DFT results

[HSE06] ordered In₀.₅Ga₀.₅AlSe₃ [P1], neutral selenium vacancy (site 2 of 6), 30-atom host supercell: calculated largest gap near E_F = 1.960 eV, calculated ε(lowest unoccupied) − ε(highest occupied) = 1.960 eV
[PBE+D3(BJ)] ordered Sb₂S₁.₅Se₁.₅ [Pm]: calculated largest gap near E_F = 0.895 eV, calculated ε(lowest unoccupied) − ε(highest occupied) = 0.895 eV; vs experiment: Sb2S1.5Se1.5 (alloy, Pnma): band gap = 1.33 eV (nanostructure, optical absorption)
[WC] ordered Y₂Mg₀.₅Zn₀.₅S₄ [F4̄3m], phosphorus-for-sulfur substitution (next to 1 Zn), 12.5% P doping: calculated largest gap near E_F = 0.222 eV, calculated ε(lowest unoccupied) − ε(highest occupied) = 0.000 eV
[WC] fluorite-type strontium dichloride [Fm3̄m], selenium-for-chlorine substitution, 25% Se doping: calculated largest gap near E_F = 3.291 eV, calculated ε(lowest unoccupied) − ε(highest occupied) = 0.000 eV; vs experiment: undoped SrCl2 (Fm-3m): band gap = 7.5 eV (Cl K and L2)
[HSE06] ordered Ga₀.₅Al₀.₅N [R3̄m], neutral gallium on the aluminum site, 32-atom host supercell: calculated largest gap near E_F = 3.123 eV, calculated ε(lowest unoccupied) − ε(highest occupied) = 3.123 eV
[LDA] Cl₂FeH₄O₂ [C2/m]: calculated largest gap near E_F = 0.961 eV, calculated ε(lowest unoccupied) − ε(highest occupied) = 0.000 eV
[PBEsol] Ba3SrS4 [Pm-3m]: calculated largest gap near E_F = 2.088 eV, calculated ε(lowest unoccupied) − ε(highest occupied) = 2.088 eV
[HSE03] TiO₂ (titanium(IV) oxide) [Imma], nitrogen-for-oxygen substitution (site 1 of 2), +3% equibiaxial strain parallel to (100), N doping level 2.78% (remark: doubtful): calculated largest gap near E_F = 2.058 eV; vs experiment: undoped TiO2 (anatase, I41/amd): band gap = 3.2 eV (bulk)